Measurements on La2O3 (C-form, Ia-3) find an optical gap of 5.6 eV (film, onset of strong absorption, UV absorption edge). Calculations on cubic lanthanum(III) oxide with PBE0 yield a calculated smallest valence-to-conduction band gap at the same k-point of 5.802 eV.
Calculations on CdHgPb₃Se₅ (space group #44) with DFT (PBE) yield a harmonic mean of the directional hole effective masses of 1.722 mₑ.
Experimentally, SrSi2 (P4332) has a volume of 23.04 Å³/atom (diffraction). With DFT (PBE), we obtain for SrSi₂ (strontium disilicide) (space group #164) a volume per atom of 23.7 Å³/atom.
With HSEsol, we obtain for low-cristobalite AlPO4 (space group C2221) a calculated smallest valence-to-conduction band gap at the same k-point of 7.255 eV.
With DFT (PBEsol), we obtain for Mn2SbBi (space group P-6m2) a net magnetic moment μ of 1.69 Bohr magnetons per atom.
Measurements on SnO (P4/nmm) find a band gap of 0.7 eV. With HSE06@PBE, we obtain for SnO (tin(II) oxide) (space group #31) a calculated electronic band gap of 2.20 eV.
With r2SCAN+rVV10, we obtain for Be3CoO4 (space group I-42m) a formation energy per atom of -2.44 eV atom⁻¹.
Calculations on CrPC (space group #166) with vdW-DF-C09 yield a volume per atom of 10.7 Å³/atom.
With rigid-ion Morse (force field), we obtain for SnSi₂O₆ (space group #5) (+5.4% shear strain between [001] and [010]) an E(ε) − E(0) of 2.074 meV atom⁻¹ and a shear stress of 0.907 GPa.
With DFT-LDA, we obtain for GeSiO4 (space group C2) a calculated electronic band gap of 4.21 eV.
With r2SCAN meta-GGA, we obtain for Ag₃Cu₄Al₃ (space group #156) (+4.5% biaxial strain in the (0001) plane, other dimensions held) an average nearest-neighbour interatomic distance of 2.659 Å, a shortest Ag–X distance (X in the first shell) of 2.786 Å and a distance from Ag to its farthest first-shell neighbor of 2.927 Å.
With DFT (PBEsol), we obtain for Pt₃LiPd (space group #8) (remark: doubtful) a density of states N(E) averaged over approximately EF ± 0.4 eV of 1.048 states/eV per atom.
Calculations on Ta₃AlC₂ MAX phase (+2.4% biaxial strain in the (10-10) plane, other dimensions held) with DFT (PBE) yield a density of states N(E) averaged over approximately EF ± 0.4 eV of 0.233 states/eV per atom, an E(ε) − E(0) of 24.02 meV atom⁻¹ and an average in-plane stress (tensile positive) of 11.40 GPa.
With DFT-LDA, we obtain for RuCoAl₂ (space group #225) a mean magnitude of the group velocity on the Fermi surface of 4.516 10⁵ m/s.
With DFT (PBEsol), we obtain for Sc₂PdO₃S (space group #187) (on the lattice of Sc2CuO3S) an average nearest-neighbour interatomic distance of 2.066 Å and a Pd-site bond length averaged over the 3 nearest neighbours of 1.897 Å.
In experiments on WS2 (P63/mmc), the refractive index is 3.75 (at 1550 nm, in the basal plane, spectroscopic ellipsometry). In experiments on WS2 (3R, R3m), the electronic permittivity is 6.8 (along c, from reflectance at 0.83 um, at liquid-nitrogen temperature). With PBE+D3(BJ), we obtain for WS₂ (tungsten(IV) sulfide) (space group #194) a lowest q = 0 optical phonon frequency ν_opt (minus sign if imaginary) of 30.18 1/cm, an average ε∞ of 11.61 and an isotropically averaged refractive index n(λ → ∞) of 3.407.